PrNi (Cmcm): calculated and measured properties

### Formation energy
| source | value | notes |
|---|---|---|
| vdW-DF-cx | -0.293 eV/atom | calculated |
| DFT (PBEsol) | -0.267 eV/atom | calculated |
| vdW-DF3-opt2 | -0.328 eV/atom | calculated |
| PBE0 | -0.275 eV/atom | calculated |
| DFT (PBE) | -0.297 eV/atom | calculated |
| revPBE+D3 | -0.226 eV/atom | calculated |
| BEEF-vdW, with its ensemble's spread | -0.328 eV/atom | calculated |
| B3LYP | -0.423 eV/atom | calculated |
| BLYP | -0.407 eV/atom | calculated |
| r2SCAN meta-GGA | -0.232 eV/atom | calculated |
| OFR2 | -0.271 eV/atom | calculated |
| DFT-LDA | -0.258 eV/atom | calculated |
| HSE06 hybrid DFT | -0.268 eV/atom | calculated |
| r2SCAN+D4 | -0.216 eV/atom | calculated |
| experiment | -56.2 kJ/mol, or -0.291 eV per atom | formation enthalpy, by direct synthesis calorimetry |
| experiment | -56.19 kJ/mol, or -0.2912 eV/atom | formation enthalpy, powder, high-temperature direct synthesis calorimetry |

### Volume
| source | value | notes |
|---|---|---|
| DFT-LDA | 20.61 Å³/atom | calculated |
| MACE-MPA-0 (a learned potential that was trained on PBE), at its own relaxed structure and not DFT's | 22.49 Å³/atom | calculated |
| OFR2 | 21.61 Å³/atom | calculated |
| HSE06 hybrid DFT | 22.28 Å³/atom | calculated |
| DFT (PBE) | 22.54 Å³/atom | calculated |
| RPBE | 23.48 Å³/atom | calculated |
| vdW-DF2 | 24.29 Å³/atom | calculated |
| r2SCAN meta-GGA | 22.26 Å³/atom | calculated |
| HSE06+D3 | 20.79 Å³/atom | calculated |
| DFT (PBEsol) | 21.27 Å³/atom | calculated |
| PBE0 | 22.35 Å³/atom | calculated |
| r2SCAN+D3 | 21.77 Å³/atom | calculated |
| r2SCAN0 | 22.2 Å³/atom | calculated |
| BLYP | 23.79 Å³/atom | calculated |
| experiment | 22.06 Å³/atom | diffraction |